First-principles data

| Compound | Space group | Case | Method | Remark | Result | measured |
|---|---|---|---|---|---|---|
| fluorite-type CoSi2 | Fm-3m | - | vdW-DF2 | - | mean atomic volume 13.8 Å^3/atom | volume = 12.87 Å³/atom (diffraction) |
| tetragonal BaCo2ZrO6 | P4/mmm | - | PBEsol | doubtful | average DOS within approximately ±0.2 eV of the Fermi level 0.509 states/eV per atom | - |
| cubic GdLaPd4 | F-43m | - | LDA | - | magnetization M 1.16 Bohr magnetons per atom | - |
| monoclinic Ta2W3 | C2/m | - | MACE-MPA-0 (machine-learned potential) | - | mean atomic volume 16.9 Å^3/atom | - |
| WNb | Pm-3m | at 4 GPa | LDA | - | average DOS within approximately ±0.2 eV of the Fermi level 0.511 states/eV per atom; average Fermi velocity 9.225 10⁵ m/s | - |
| monoclinic Fe2GaAs | P21 | (001) plane strained biaxially by -1% | MACE-MPA-0 (machine-learned potential) | - | mean atomic volume 12.7 Å^3/atom | - |
| monoclinic CdSnGe2O7 | C2 | -2.4% (001) biaxial strain, out-of-plane dimension fixed | PBE | - | calculated minimum direct band gap 2.509 eV | - |
| orthorhombic Cd2ZnS2Se | Imm2 | +1% [100] uniaxial strain | GLLB-SC | - | calculated energy band gap 2.30 eV | - |
| monoclinic VPt2Se4Te2 | C2/m | - | PET-OMat-S (machine-learned potential) | - | enthalpy of formation -0.38 eV/atom | - |
| orthorhombic HfTiV2O8 | Imm2 | - | PBE | - | average DOS within approximately ±0.4 eV of the Fermi level 0.313 states/eV per atom; DOS spin polarization near EF 95.01 %; largest local spin magnetic moment μ_spin 1.153 μB | - |
| tetragonal KMnAs | P4/nmm | - | PBE | - | magnetization M 0.00 Bohr magnetons per atom | - |
| monoclinic Ga3V3N8 | Pm | +1.5% [001] uniaxial strain | PBEsol | - | longest Ga–neighbour distance in the first coordination sphere 1.988 angstrom; avg. transverse strain εT -0.437 % | - |
| NbMoS3Se | - | ultrathin sheet, isotropic in-plane strain of -0.5% | AM05 | doubtful | work function Φ 5.88 eV | - |
| tetragonal CuSnO2 | P4mm | - | PBE+D3(BJ) | - | mean atomic volume 15.1 Å^3/atom | - |
| trigonal GaAl2Sb3 | P3m1 | (10-10) plane strained biaxially by +0.8% | PBEsol | - | lowest zone-centre optic mode frequency (negative when imaginary) 43.02 cm^-1 | - |
| Cs2Zn3N2Te | P6/mmm | - | MACE-MPA-0 (machine-learned potential) | - | enthalpy of formation -0.17 eV/atom | - |